Calculated properties

According to DFT (PBEsol), a neutral Co antisite on the Al site (Co_Al) (site 4 of 4) in CoAl7 (P-6m2, no. 187) (32-atom supercell) has a mean outward shift of the defect site's first shell of neighbours of -0.078 Å and a largest shift of a host atom of 0.171 Å.
At the r2SCAN meta-GGA level, a neutral Te vacancy defect (Vac_Te) (site 5 of 5) in a sheet of Bi3SbSeTe5 (20-atom supercell) (remark: doubtful) shows an electron affinity of 4.53 eV.
According to DFT (PBEsol), a neutral In vacancy defect (Vac_In) in indium mononitride (nitrogen-rich, 36 atoms/cell) has a formation energy of 6.50 eV.
According to DFT (PBE), MnGaGe (P4/nmm, no. 129) (remark: doubtful) has a net magnetic moment of 0.62 μB/atom. As measured, MnGaGe (P4/nmm) has a saturation moment per atom of 0.5533 μB (4.2 K, saturation magnetization).